Relaxed structures from a DFT study of Pb on Mo's site in MoSe2 (P63/mmc)

They can include metastable forms and reference structures, such as a clean host or a free molecule. Learned potentials proposed many of the starting structures, and made any amorphous part.

A periodic cell (Mo17PbSe36, atomic moments summing to 1.7 μB), relaxed in r2SCAN+rVV10:
54
Lattice="9.916 0 0 4.958 8.5875 0 0 0 13.0926" pbc="T T T"
Se 4.972 0.935 1.549
Se 9.891 4.049 1.549
Se 8.293 6.703 1.548
Se 1.829 0.821 1.551
Se 8.119 0.868 1.571
Se 3.272 3.799 1.645
Se 6.619 3.813 1.631
Se 4.957 6.682 1.629
Se 11.558 6.71 1.551
Mo 3.429 1.841 3.27
Mo 6.5 1.87 3.269
Pb 9.971 1.953 3.268
Mo 4.954 4.768 3.27
Mo 8.226 4.906 3.27
Mo 11.573 4.916 3.269
Mo 6.698 7.534 3.269
Mo 9.927 7.645 3.27
Mo 13.141 7.554 3.27
Se 3.271 3.799 4.894
Se 6.619 3.813 4.907
Se 4.958 6.681 4.912
Se 1.829 0.821 4.987
Se 4.974 0.934 4.991
Se 8.12 0.868 4.968
Se 9.892 4.046 4.99
Se 8.293 6.702 4.991
Se 11.558 6.708 4.989
Se 3.305 1.907 8.16
Se 6.61 1.907 8.159
Se 9.916 1.908 8.156
Se 4.955 4.768 8.156
Se 8.259 4.769 8.16
Se 11.569 4.77 8.159
Se 6.607 7.631 8.162
Se 9.915 7.634 8.163
Se 13.221 7.633 8.159
Mo 1.655 0.957 9.817
Mo 4.961 0.959 9.816
Mo 8.267 0.958 9.816
Mo 3.308 3.819 9.816
Mo 6.61 3.819 9.816
Mo 9.918 3.82 9.816
Mo 4.959 6.679 9.816
Mo 8.264 6.681 9.816
Mo 11.573 6.681 9.816
Se 3.304 1.908 11.474
Se 6.611 1.907 11.474
Se 9.915 1.909 11.477
Se 4.955 4.769 11.476
Se 8.259 4.769 11.47
Se 11.569 4.771 11.472
Se 6.607 7.631 11.472
Se 9.916 7.632 11.47
Se 13.221 7.633 11.473

A periodic cell (Mo17PbSe36, charge +2), relaxed in r2SCAN+rVV10:
54
Lattice="9.916 0 0 4.958 8.5875 0 0 0 13.0926" pbc="T T T"
Se 8.299 6.703 1.507
Se 11.553 6.709 1.545
Se 1.847 0.795 1.551
Se 4.974 0.935 1.551
Se 8.116 0.863 1.56
Se 3.269 3.797 1.643
Se 6.622 3.809 1.624
Se 9.88 4.079 1.553
Se 4.956 6.686 1.616
Mo 3.435 1.839 3.27
Mo 6.502 1.868 3.276
Pb 9.977 1.955 3.263
Mo 4.967 4.778 3.271
Mo 8.186 4.946 3.273
Mo 11.579 4.929 3.271
Mo 6.715 7.48 3.267
Mo 9.921 7.64 3.271
Mo 13.135 7.55 3.265
Se 3.269 3.798 4.899
Se 6.621 3.81 4.92
Se 4.956 6.688 4.92
Se 1.846 0.795 4.984
Se 4.971 0.932 4.992
Se 8.119 0.865 4.977
Se 9.881 4.072 4.986
Se 8.297 6.706 5.034
Se 11.556 6.71 4.995
Se 3.304 1.908 8.162
Se 6.61 1.907 8.161
Se 9.916 1.907 8.156
Se 4.955 4.769 8.158
Se 8.259 4.769 8.162
Se 11.569 4.77 8.162
Se 6.605 7.631 8.166
Se 9.915 7.634 8.167
Se 13.222 7.633 8.162
Mo 1.654 0.958 9.818
Mo 4.963 0.961 9.815
Mo 8.267 0.958 9.816
Mo 3.308 3.819 9.816
Mo 6.61 3.82 9.815
Mo 9.919 3.819 9.814
Mo 4.96 6.678 9.818
Mo 8.262 6.68 9.816
Mo 11.575 6.683 9.817
Se 3.305 1.908 11.47
Se 6.611 1.908 11.47
Se 9.914 1.909 11.476
Se 4.955 4.768 11.474
Se 8.259 4.767 11.466
Se 11.569 4.769 11.469
Se 6.607 7.63 11.469
Se 9.916 7.633 11.464
Se 13.22 7.633 11.471

A periodic cell (Mo17PbSe36, charge -2), relaxed in r2SCAN+rVV10:
54
Lattice="9.916 0 0 4.958 8.5875 0 0 0 13.0926" pbc="T T T"
Se 1.844 0.786 1.529
Se 9.885 4.048 1.534
Se 4.984 0.932 1.557
Se 8.182 0.89 1.626
Se 3.28 3.783 1.645
Se 6.627 3.81 1.645
Se 4.975 6.66 1.646
Se 8.307 6.693 1.591
Se 11.58 6.694 1.565
Mo 3.422 1.838 3.28
Mo 6.513 1.864 3.278
Pb 10.089 1.988 3.281
Mo 4.957 4.746 3.28
Mo 8.259 4.873 3.279
Mo 11.581 4.879 3.279
Mo 6.701 7.547 3.28
Mo 13.163 7.545 3.282
Mo 9.944 7.636 3.28
Se 8.183 0.887 4.935
Se 3.279 3.785 4.914
Se 6.628 3.81 4.911
Se 4.975 6.658 4.918
Se 1.85 0.783 5.031
Se 4.985 0.931 5.002
Se 9.885 4.043 5.025
Se 8.307 6.692 4.968
Se 11.579 6.692 4.995
Se 3.304 1.907 8.163
Se 6.609 1.904 8.161
Se 9.914 1.908 8.161
Se 4.955 4.769 8.157
Se 8.257 4.769 8.163
Se 11.566 4.769 8.163
Se 6.604 7.628 8.164
Se 9.912 7.633 8.164
Se 13.219 7.634 8.159
Mo 1.654 0.953 9.822
Mo 4.958 0.958 9.824
Mo 8.264 0.956 9.823
Mo 3.306 3.818 9.823
Mo 6.608 3.816 9.822
Mo 9.915 3.822 9.824
Mo 4.955 6.679 9.823
Mo 8.26 6.68 9.823
Mo 11.571 6.681 9.822
Se 3.302 1.907 11.484
Se 6.61 1.905 11.487
Se 9.914 1.908 11.485
Se 4.955 4.769 11.488
Se 8.255 4.769 11.482
Se 11.568 4.771 11.483
Se 6.605 7.631 11.483
Se 9.914 7.631 11.482
Se 13.218 7.635 11.485

A periodic cell (Mo17PbSe36, charge -2, atomic moments summing to 1.6 μB), relaxed in r2SCAN+rVV10 with forces of up to 0.11 eV/Å left:
54
Lattice="9.916 0 0 4.958 8.5875 0 0 0 13.0926" pbc="T T T"
Se 1.839 0.825 1.519
Se 8.066 0.839 1.5
Se 9.898 4.033 1.529
Se 4.958 0.948 1.576
Se 3.296 3.817 1.632
Se 6.624 3.819 1.633
Se 4.965 6.709 1.641
Se 8.3 6.696 1.565
Se 11.557 6.688 1.567
Mo 3.388 1.887 3.269
Mo 6.518 1.885 3.268
Pb 9.928 1.917 3.272
Mo 4.959 4.781 3.27
Mo 8.252 4.885 3.269
Mo 11.582 4.867 3.27
Mo 6.723 7.569 3.271
Mo 9.923 7.632 3.269
Mo 13.133 7.567 3.271
Se 3.296 3.817 4.908
Se 6.626 3.818 4.903
Se 4.966 6.707 4.903
Se 1.844 0.822 5.022
Se 8.065 0.837 5.041
Se 4.961 0.947 4.962
Se 9.898 4.031 5.012
Se 8.301 6.694 4.974
Se 11.556 6.685 4.973
Se 4.958 4.772 8.149
Se 3.306 1.909 8.157
Se 6.611 1.908 8.156
Se 9.916 1.909 8.153
Se 8.261 4.77 8.157
Se 11.569 4.77 8.156
Se 6.607 7.63 8.157
Se 9.916 7.636 8.157
Se 13.222 7.635 8.154
Mo 1.656 0.956 9.815
Mo 4.961 0.96 9.817
Mo 8.266 0.957 9.816
Mo 3.31 3.821 9.816
Mo 6.609 3.819 9.815
Mo 9.918 3.821 9.816
Mo 4.959 6.678 9.817
Mo 8.265 6.682 9.816
Mo 11.574 6.681 9.815
Se 3.304 1.909 11.477
Se 6.613 1.908 11.478
Se 9.917 1.907 11.478
Se 4.959 4.77 11.483
Se 8.258 4.77 11.474
Se 11.57 4.771 11.474
Se 6.609 7.632 11.475
Se 9.917 7.632 11.475
Se 13.221 7.634 11.476

A periodic cell (Mo17PbSe36, charge -4), relaxed in r2SCAN+rVV10:
54
Lattice="9.916 0 0 4.958 8.5875 0 0 0 13.0926" pbc="T T T"
Se 8.041 0.824 1.424
Se 1.849 0.864 1.524
Se 9.937 4.044 1.524
Se 4.982 0.951 1.56
Se 3.291 3.809 1.641
Se 6.642 3.824 1.64
Se 4.976 6.699 1.65
Se 8.299 6.706 1.585
Se 11.579 6.717 1.569
Mo 3.423 1.857 3.273
Mo 6.537 1.875 3.267
Pb 9.846 1.869 3.277
Mo 4.96 4.767 3.272
Mo 8.285 4.877 3.27
Mo 11.578 4.896 3.27
Mo 6.705 7.596 3.275
Mo 13.163 7.586 3.278
Mo 9.941 7.654 3.272
Se 3.29 3.81 4.903
Se 6.646 3.82 4.895
Se 4.978 6.693 4.905
Se 1.86 0.858 5.027
Se 4.992 0.948 4.982
Se 9.937 4.039 5.02
Se 8.3 6.704 4.96
Se 11.577 6.705 4.976
Se 8.04 0.821 5.122
Se 4.974 4.784 8.14
Se 13.24 7.647 8.149
Se 3.32 1.917 8.155
Se 6.626 1.917 8.154
Se 9.929 1.921 8.153
Se 8.273 4.779 8.156
Se 11.583 4.776 8.155
Se 6.619 7.63 8.152
Se 9.933 7.648 8.157
Mo 1.67 0.958 9.815
Mo 4.974 0.978 9.822
Mo 8.281 0.965 9.818
Mo 3.327 3.828 9.819
Mo 6.619 3.827 9.816
Mo 9.93 3.832 9.823
Mo 4.97 6.683 9.822
Mo 8.278 6.691 9.819
Mo 11.596 6.684 9.815
Se 3.315 1.916 11.484
Se 6.632 1.917 11.488
Se 9.933 1.914 11.485
Se 4.978 4.779 11.498
Se 8.264 4.78 11.483
Se 11.587 4.78 11.482
Se 6.621 7.638 11.483
Se 9.937 7.643 11.481
Se 13.237 7.643 11.483

A periodic cell (Mo17PbSe36, charge -3, atomic moments summing to 0.8 μB), relaxed in r2SCAN+rVV10:
54
Lattice="9.916 0 0 4.958 8.5875 0 0 0 13.0926" pbc="T T T"
Se 8.069 0.838 1.47
Se 1.835 0.868 1.549
Se 9.935 4.035 1.544
Se 4.989 0.948 1.555
Se 3.288 3.807 1.645
Se 6.635 3.825 1.634
Se 4.976 6.689 1.641
Se 8.298 6.707 1.582
Se 11.579 6.72 1.564
Mo 3.434 1.851 3.273
Mo 6.528 1.884 3.269
Pb 9.858 1.885 3.274
Mo 4.959 4.765 3.273
Mo 8.268 4.878 3.27
Mo 11.58 4.908 3.271
Mo 6.697 7.58 3.275
Mo 13.166 7.572 3.277
Mo 9.944 7.655 3.272
Se 3.288 3.808 4.9
Se 6.638 3.823 4.904
Se 4.977 6.685 4.912
Se 1.842 0.864 4.999
Se 4.995 0.946 4.988
Se 9.935 4.029 4.999
Se 8.3 6.704 4.963
Se 11.577 6.713 4.982
Se 8.069 0.835 5.076
Se 4.972 4.78 8.147
Se 3.321 1.916 8.156
Se 6.626 1.915 8.157
Se 9.93 1.919 8.155
Se 8.274 4.778 8.158
Se 11.583 4.778 8.156
Se 6.62 7.636 8.156
Se 9.931 7.645 8.158
Se 13.238 7.644 8.152
Mo 1.671 0.961 9.816
Mo 4.975 0.97 9.821
Mo 8.281 0.965 9.818
Mo 3.325 3.828 9.819
Mo 6.622 3.827 9.818
Mo 9.932 3.832 9.821
Mo 4.972 6.685 9.82
Mo 8.278 6.69 9.819
Mo 11.59 6.688 9.817
Se 3.318 1.916 11.482
Se 6.629 1.916 11.485
Se 9.932 1.916 11.482
Se 4.973 4.778 11.49
Se 8.27 4.779 11.48
Se 11.585 4.781 11.48
Se 6.622 7.64 11.481
Se 9.933 7.641 11.48
Se 13.236 7.643 11.48

A periodic cell (Mo17PbSe36, charge -1, atomic moments summing to 0.9 μB), relaxed in r2SCAN+rVV10:
54
Lattice="9.916 0 0 4.958 8.5875 0 0 0 13.0926" pbc="T T T"
Se 1.823 0.811 1.536
Se 9.878 4.038 1.541
Se 8.294 6.7 1.548
Se 4.953 0.943 1.567
Se 8.129 0.876 1.593
Se 3.294 3.814 1.633
Se 6.621 3.812 1.631
Se 4.956 6.694 1.633
Se 11.552 6.687 1.566
Mo 3.397 1.882 3.27
Mo 6.502 1.875 3.269
Pb 10.03 1.976 3.272
Mo 4.964 4.775 3.27
Mo 8.23 4.908 3.27
Mo 11.589 4.87 3.27
Mo 6.714 7.537 3.27
Mo 9.908 7.63 3.27
Mo 13.135 7.557 3.271
Se 8.129 0.874 4.948
Se 3.294 3.814 4.907
Se 6.622 3.811 4.908
Se 4.957 6.692 4.909
Se 1.826 0.808 5.005
Se 4.954 0.942 4.973
Se 9.878 4.037 5
Se 8.295 6.699 4.991
Se 11.552 6.686 4.974
Se 3.304 1.908 8.158
Se 6.609 1.906 8.156
Se 9.914 1.907 8.154
Se 4.955 4.769 8.153
Se 8.259 4.769 8.159
Se 11.568 4.769 8.157
Se 6.606 7.63 8.16
Se 9.914 7.634 8.159
Se 13.219 7.633 8.156
Mo 1.654 0.956 9.816
Mo 4.959 0.958 9.816
Mo 8.265 0.956 9.815
Mo 3.307 3.819 9.816
Mo 6.609 3.818 9.815
Mo 9.917 3.82 9.815
Mo 4.957 6.679 9.816
Mo 8.263 6.681 9.816
Mo 11.572 6.68 9.815
Se 3.303 1.908 11.475
Se 6.61 1.906 11.476
Se 9.914 1.907 11.477
Se 4.955 4.769 11.478
Se 8.258 4.768 11.471
Se 11.568 4.77 11.473
Se 6.606 7.631 11.472
Se 9.915 7.632 11.472
Se 13.219 7.633 11.474

A periodic cell (Mo17PbSe36, charge -1, atomic moments summing to 2.5 μB), relaxed in r2SCAN+rVV10:
54
Lattice="9.916 0 0 4.958 8.5875 0 0 0 13.0926" pbc="T T T"
Se 1.849 0.823 1.518
Se 8.08 0.847 1.513
Se 9.903 4.061 1.519
Se 4.971 0.938 1.558
Se 3.272 3.8 1.646
Se 6.625 3.813 1.636
Se 4.96 6.689 1.634
Se 8.291 6.702 1.56
Se 11.56 6.71 1.561
Mo 3.414 1.842 3.27
Mo 6.513 1.87 3.268
Pb 9.937 1.928 3.272
Mo 4.955 4.769 3.27
Mo 8.243 4.894 3.27
Mo 11.564 4.903 3.269
Mo 6.697 7.553 3.27
Mo 9.929 7.648 3.27
Mo 13.146 7.565 3.272
Se 3.272 3.8 4.894
Se 6.627 3.812 4.902
Se 4.961 6.688 4.908
Se 1.852 0.821 5.022
Se 8.079 0.845 5.028
Se 4.974 0.937 4.981
Se 9.903 4.06 5.022
Se 8.292 6.701 4.979
Se 11.559 6.706 4.979
Se 3.306 1.909 8.159
Se 6.61 1.909 8.159
Se 9.916 1.909 8.154
Se 4.956 4.77 8.152
Se 8.259 4.77 8.159
Se 11.57 4.771 8.157
Se 6.607 7.63 8.16
Se 9.915 7.636 8.16
Se 13.223 7.634 8.157
Mo 1.655 0.957 9.816
Mo 4.961 0.959 9.817
Mo 8.268 0.958 9.816
Mo 3.31 3.82 9.816
Mo 6.609 3.821 9.815
Mo 9.919 3.821 9.816
Mo 4.96 6.677 9.816
Mo 8.264 6.681 9.816
Mo 11.573 6.682 9.814
Se 3.305 1.909 11.474
Se 6.612 1.909 11.474
Se 9.917 1.909 11.477
Se 4.957 4.769 11.48
Se 8.259 4.769 11.471
Se 11.57 4.771 11.472
Se 6.607 7.63 11.472
Se 9.917 7.631 11.472
Se 13.222 7.632 11.472

A periodic cell (Mo17PbSe36, charge +1, atomic moments summing to 0.9 μB), relaxed in r2SCAN+rVV10:
54
Lattice="9.916 0 0 4.958 8.5875 0 0 0 13.0926" pbc="T T T"
Se 8.293 6.696 1.513
Se 1.826 0.801 1.553
Se 4.957 0.938 1.568
Se 8.113 0.862 1.567
Se 3.281 3.807 1.641
Se 6.612 3.809 1.624
Se 9.875 4.044 1.559
Se 4.951 6.699 1.617
Se 11.546 6.698 1.552
Mo 3.405 1.86 3.27
Mo 6.508 1.877 3.27
Pb 9.971 1.946 3.289
Mo 4.962 4.792 3.269
Mo 8.195 4.934 3.271
Mo 11.572 4.907 3.269
Mo 6.718 7.49 3.268
Mo 9.905 7.628 3.269
Mo 13.13 7.552 3.269
Se 3.281 3.807 4.899
Se 6.611 3.809 4.916
Se 4.952 6.699 4.921
Se 1.837 0.792 4.996
Se 4.959 0.936 4.971
Se 8.103 0.856 4.983
Se 9.875 4.055 4.991
Se 8.294 6.697 5.025
Se 11.546 6.697 4.985
Se 3.305 1.909 8.16
Se 6.609 1.908 8.16
Se 9.916 1.907 8.154
Se 4.955 4.769 8.157
Se 8.259 4.769 8.161
Se 11.57 4.77 8.159
Se 6.607 7.631 8.165
Se 9.916 7.636 8.164
Se 13.221 7.633 8.16
Mo 1.655 0.958 9.816
Mo 4.961 0.96 9.815
Mo 8.267 0.959 9.815
Mo 3.308 3.82 9.816
Mo 6.61 3.82 9.816
Mo 9.919 3.819 9.813
Mo 4.959 6.679 9.816
Mo 8.265 6.682 9.816
Mo 11.574 6.681 9.816
Se 3.304 1.909 11.473
Se 6.61 1.908 11.472
Se 9.915 1.909 11.475
Se 4.955 4.769 11.474
Se 8.261 4.768 11.467
Se 11.568 4.77 11.471
Se 6.607 7.632 11.47
Se 9.917 7.634 11.468
Se 13.22 7.633 11.471

A periodic cell (Mo37PbSe76, atomic moments summing to 1.8 μB), relaxed in r2SCAN+rVV10:
114
Lattice="-11.5687 -8.5875 0 -13.2214 5.725 0 -6.6107 0 -13.0926" pbc="T T T"
Se -16.346 -7.784 -11.51
Se -24.759 -4.787 -11.483
Se -21.453 -4.794 -11.451
Se -18.185 -4.461 -11.532
Se -26.372 -1.959 -11.513
Se -10.011 -1.992 -11.502
Se -23.125 -1.919 -11.485
Se -13.257 -1.943 -11.483
Se -19.864 -1.792 -11.507
Se -16.518 -1.793 -11.509
Se -8.469 0.795 -11.512
Se -24.838 0.913 -11.49
Se -11.649 0.908 -11.512
Se -21.524 0.975 -11.485
Se -18.191 0.993 -11.481
Se -14.866 0.956 -11.495
Se -19.849 3.814 -11.457
Se -16.462 3.75 -11.505
Se -14.929 -4.801 -11.449
Mo -14.738 -6.759 -9.82
Pb -18.194 -6.644 -9.82
Mo -26.411 -3.848 -9.82
Mo -23.123 -3.823 -9.82
Mo -13.25 -3.847 -9.819
Mo -19.869 -3.632 -9.82
Mo -16.512 -3.63 -9.819
Mo -8.388 -1.088 -9.82
Mo -24.782 -0.988 -9.82
Mo -11.62 -0.987 -9.82
Mo -21.505 -0.914 -9.82
Mo -18.189 -0.897 -9.82
Mo -14.875 -0.925 -9.819
Mo -10.065 1.837 -9.82
Mo -23.211 1.867 -9.82
Mo -19.859 1.913 -9.819
Mo -16.497 1.891 -9.82
Mo -13.232 1.891 -9.82
Mo -18.088 4.641 -9.819
Se -21.453 -4.794 -8.189
Se -14.929 -4.801 -8.19
Se -23.126 -1.919 -8.155
Se -13.257 -1.943 -8.156
Se -21.524 0.975 -8.154
Se -18.191 0.992 -8.158
Se -19.849 3.814 -8.182
Se -13.19 3.801 -8.156
Se -16.346 -7.784 -8.13
Se -11.616 -4.813 -8.149
Se -18.185 -4.461 -8.107
Se -26.372 -1.959 -8.126
Se -10.011 -1.992 -8.137
Se -19.864 -1.792 -8.132
Se -16.518 -1.793 -8.13
Se -8.468 0.795 -8.128
Se -11.649 0.908 -8.128
Se -14.866 0.956 -8.144
Se -16.462 3.751 -8.134
Se -18.176 -6.678 -4.947
Se -14.866 -6.679 -4.933
Se -11.566 -6.678 -4.92
Se -23.137 -3.813 -4.928
Se -19.835 -3.812 -4.936
Se -16.52 -3.813 -4.936
Se -13.218 -3.818 -4.929
Se -9.918 -3.819 -4.928
Se -21.488 -0.954 -4.927
Se -18.179 -0.953 -4.932
Se -14.871 -0.952 -4.931
Se -11.569 -0.954 -4.933
Se -8.263 -0.958 -4.939
Se -4.955 -0.958 -4.937
Se -19.833 1.907 -4.934
Se -16.526 1.908 -4.931
Se -13.221 1.912 -4.931
Se -9.919 1.911 -4.938
Se -14.871 4.773 -4.927
Mo -13.22 -7.633 -3.264
Mo -21.484 -4.77 -3.274
Mo -18.177 -4.769 -3.283
Mo -14.873 -4.77 -3.273
Mo -11.568 -4.769 -3.263
Mo -8.262 -4.77 -3.27
Mo -23.135 -1.908 -3.262
Mo -19.831 -1.907 -3.272
Mo -16.525 -1.907 -3.274
Mo -13.22 -1.908 -3.272
Mo -9.915 -1.907 -3.274
Mo -6.61 -1.909 -3.277
Mo -18.179 0.955 -3.273
Mo -14.873 0.955 -3.272
Mo -11.568 0.955 -3.275
Mo -8.262 0.955 -3.285
Mo -4.956 0.954 -3.282
Mo -16.526 3.816 -3.272
Mo -13.22 3.817 -3.269
Se -14.879 -6.679 -1.614
Se -11.568 -6.678 -1.599
Se -23.134 -3.821 -1.609
Se -19.828 -3.819 -1.618
Se -16.528 -3.817 -1.617
Se -13.225 -3.813 -1.61
Se -9.911 -3.811 -1.61
Se -6.61 -3.815 -1.613
Se -21.479 -0.952 -1.608
Se -18.177 -0.954 -1.615
Se -14.874 -0.953 -1.614
Se -11.567 -0.952 -1.615
Se -4.959 -0.952 -1.618
Se -8.26 -0.95 -1.621
Se -16.527 1.908 -1.613
Se -13.219 1.908 -1.612
Se -9.912 1.906 -1.62
Se -6.61 1.91 -1.626
Se -14.875 4.767 -1.609

A periodic cell (Mo37PbSe76, charge +2), relaxed in r2SCAN+rVV10:
114
Lattice="-11.5687 -8.5875 0 -13.2214 5.725 0 -6.6107 0 -13.0926" pbc="T T T"
Se -16.297 -7.768 -11.515
Se -24.751 -4.777 -11.48
Se -21.448 -4.786 -11.459
Se -14.905 -4.792 -11.456
Se -18.17 -4.487 -11.516
Se -10.006 -1.985 -11.509
Se -26.345 -1.949 -11.513
Se -23.107 -1.911 -11.485
Se -13.249 -1.932 -11.482
Se -19.847 -1.799 -11.512
Se -16.51 -1.796 -11.514
Se -8.496 0.804 -11.514
Se -24.816 0.926 -11.488
Se -11.657 0.917 -11.514
Se -21.501 0.981 -11.486
Se -18.191 0.995 -11.479
Se -14.87 0.963 -11.492
Se -16.45 3.759 -11.515
Se -19.836 3.852 -11.455
Pb -18.184 -6.67 -9.823
Mo -14.702 -6.739 -9.821
Mo -26.407 -3.837 -9.819
Mo -23.107 -3.814 -9.819
Mo -13.237 -3.839 -9.82
Mo -19.866 -3.636 -9.82
Mo -16.494 -3.633 -9.82
Mo -8.406 -1.075 -9.819
Mo -24.759 -0.976 -9.819
Mo -11.611 -0.977 -9.819
Mo -21.482 -0.912 -9.819
Mo -18.179 -0.905 -9.82
Mo -14.875 -0.924 -9.819
Mo -23.182 1.88 -9.819
Mo -19.85 1.933 -9.819
Mo -16.504 1.908 -9.819
Mo -13.233 1.898 -9.819
Mo -10.08 1.855 -9.819
Mo -18.05 4.652 -9.819
Se -21.448 -4.786 -8.179
Se -14.905 -4.793 -8.184
Se -11.595 -4.799 -8.151
Se -23.107 -1.911 -8.154
Se -13.25 -1.933 -8.157
Se -21.501 0.981 -8.153
Se -18.191 0.995 -8.16
Se -13.183 3.811 -8.158
Se -19.836 3.851 -8.183
Se -16.299 -7.767 -8.126
Se -18.17 -4.489 -8.125
Se -10.006 -1.985 -8.129
Se -26.346 -1.948 -8.126
Se -19.847 -1.799 -8.127
Se -16.51 -1.797 -8.126
Se -8.494 0.805 -8.126
Se -11.657 0.917 -8.124
Se -14.87 0.962 -8.147
Se -16.45 3.759 -8.123
Se -18.177 -6.678 -4.947
Se -14.865 -6.679 -4.93
Se -11.566 -6.678 -4.917
Se -23.137 -3.812 -4.927
Se -19.834 -3.811 -4.935
Se -16.52 -3.812 -4.935
Se -13.218 -3.818 -4.927
Se -9.918 -3.819 -4.924
Se -21.487 -0.953 -4.924
Se -18.178 -0.951 -4.929
Se -14.871 -0.952 -4.929
Se -11.569 -0.954 -4.93
Se -8.264 -0.959 -4.936
Se -4.956 -0.959 -4.934
Se -19.833 1.908 -4.931
Se -16.527 1.908 -4.929
Se -13.222 1.912 -4.929
Se -9.92 1.911 -4.936
Se -14.871 4.773 -4.924
Mo -13.22 -7.633 -3.263
Mo -21.483 -4.77 -3.275
Mo -18.176 -4.77 -3.284
Mo -14.872 -4.77 -3.273
Mo -11.568 -4.77 -3.262
Mo -8.262 -4.769 -3.27
Mo -23.135 -1.908 -3.262
Mo -19.83 -1.907 -3.273
Mo -16.525 -1.907 -3.274
Mo -13.221 -1.908 -3.272
Mo -9.915 -1.907 -3.273
Mo -6.611 -1.909 -3.275
Mo -18.18 0.956 -3.272
Mo -14.873 0.956 -3.272
Mo -11.569 0.956 -3.274
Mo -8.262 0.955 -3.285
Mo -4.957 0.955 -3.282
Mo -16.526 3.816 -3.272
Mo -13.219 3.817 -3.27
Se -14.88 -6.678 -1.616
Se -11.568 -6.679 -1.599
Se -23.133 -3.821 -1.611
Se -19.826 -3.819 -1.622
Se -16.527 -3.818 -1.619
Se -13.225 -3.813 -1.611
Se -9.912 -3.811 -1.611
Se -6.61 -3.814 -1.614
Se -21.478 -0.952 -1.61
Se -18.176 -0.953 -1.616
Se -14.874 -0.953 -1.616
Se -11.567 -0.951 -1.617
Se -4.959 -0.951 -1.621
Se -8.261 -0.949 -1.622
Se -16.527 1.908 -1.615
Se -13.22 1.909 -1.613
Se -9.912 1.907 -1.622
Se -6.61 1.91 -1.629
Se -14.875 4.767 -1.611

A periodic cell (Mo37PbSe76, charge -2), relaxed in r2SCAN+rVV10 with forces of up to 0.10 eV/Å left:
114
Lattice="-11.5687 -8.5875 0 -13.2214 5.725 0 -6.6107 0 -13.0926" pbc="T T T"
Se -24.73 -4.799 -11.479
Se -18.179 -4.506 -11.513
Se -29.502 -2.062 -11.513
Se -26.328 -1.96 -11.501
Se -9.994 -1.983 -11.503
Se -23.08 -1.921 -11.482
Se -13.246 -1.948 -11.478
Se -19.835 -1.797 -11.502
Se -16.506 -1.822 -11.502
Se -8.464 0.821 -11.497
Se -24.804 0.909 -11.482
Se -14.858 0.941 -11.498
Se -11.645 0.901 -11.504
Se -21.491 0.992 -11.482
Se -18.171 0.994 -11.478
Se -16.423 3.746 -11.503
Se -21.437 -4.795 -11.448
Se -14.889 -4.802 -11.45
Se -19.823 3.846 -11.447
Pb -18.128 -6.667 -9.818
Mo -14.699 -6.742 -9.818
Mo -26.371 -3.856 -9.819
Mo -13.228 -3.853 -9.819
Mo -23.09 -3.83 -9.819
Mo -16.478 -3.668 -9.818
Mo -19.854 -3.647 -9.819
Mo -8.383 -1.071 -9.819
Mo -24.73 -0.999 -9.819
Mo -11.608 -0.995 -9.819
Mo -21.465 -0.898 -9.819
Mo -18.168 -0.899 -9.819
Mo -14.87 -0.93 -9.818
Mo -10.057 1.845 -9.819
Mo -23.181 1.88 -9.819
Mo -19.832 1.932 -9.819
Mo -16.473 1.886 -9.819
Mo -13.233 1.871 -9.819
Mo -18.035 4.647 -9.819
Se -21.437 -4.795 -8.19
Se -14.889 -4.802 -8.187
Se -11.582 -4.816 -8.156
Se -23.08 -1.921 -8.157
Se -13.246 -1.948 -8.159
Se -21.492 0.991 -8.156
Se -18.171 0.994 -8.159
Se -19.823 3.846 -8.19
Se -13.161 3.789 -8.159
Se -16.281 -7.787 -8.123
Se -18.18 -4.506 -8.124
Se -26.327 -1.96 -8.136
Se -9.994 -1.983 -8.135
Se -19.836 -1.797 -8.136
Se -16.507 -1.821 -8.135
Se -8.464 0.821 -8.141
Se -14.858 0.941 -8.139
Se -11.644 0.901 -8.134
Se -16.423 3.746 -8.134
Se -18.176 -6.678 -4.95
Se -14.863 -6.678 -4.933
Se -11.565 -6.678 -4.918
Se -23.137 -3.811 -4.929
Se -19.834 -3.811 -4.939
Se -16.519 -3.813 -4.939
Se -13.216 -3.818 -4.928
Se -9.918 -3.82 -4.927
Se -21.488 -0.952 -4.926
Se -18.178 -0.952 -4.935
Se -14.87 -0.953 -4.931
Se -11.569 -0.955 -4.934
Se -8.264 -0.959 -4.942
Se -4.953 -0.958 -4.939
Se -19.833 1.907 -4.935
Se -16.525 1.909 -4.932
Se -13.222 1.913 -4.931
Se -9.919 1.911 -4.942
Se -14.87 4.775 -4.928
Mo -13.22 -7.633 -3.261
Mo -21.483 -4.77 -3.275
Mo -18.177 -4.768 -3.284
Mo -14.872 -4.77 -3.271
Mo -11.568 -4.769 -3.259
Mo -8.262 -4.769 -3.268
Mo -23.134 -1.908 -3.259
Mo -19.83 -1.907 -3.272
Mo -16.525 -1.908 -3.274
Mo -13.219 -1.908 -3.27
Mo -9.915 -1.907 -3.273
Mo -6.609 -1.908 -3.277
Mo -18.179 0.955 -3.273
Mo -14.872 0.956 -3.271
Mo -11.568 0.955 -3.275
Mo -8.262 0.955 -3.287
Mo -4.955 0.954 -3.282
Mo -16.525 3.817 -3.271
Mo -13.219 3.818 -3.268
Se -14.88 -6.679 -1.609
Se -11.567 -6.679 -1.594
Se -23.132 -3.822 -1.605
Se -19.827 -3.819 -1.616
Se -16.529 -3.817 -1.614
Se -13.225 -3.813 -1.604
Se -9.911 -3.81 -1.604
Se -6.608 -3.813 -1.61
Se -21.477 -0.952 -1.604
Se -18.176 -0.953 -1.613
Se -14.874 -0.952 -1.611
Se -11.566 -0.951 -1.611
Se -4.959 -0.951 -1.616
Se -8.259 -0.949 -1.619
Se -16.527 1.908 -1.611
Se -13.219 1.909 -1.609
Se -9.911 1.907 -1.62
Se -6.611 1.91 -1.626
Se -14.875 4.768 -1.604
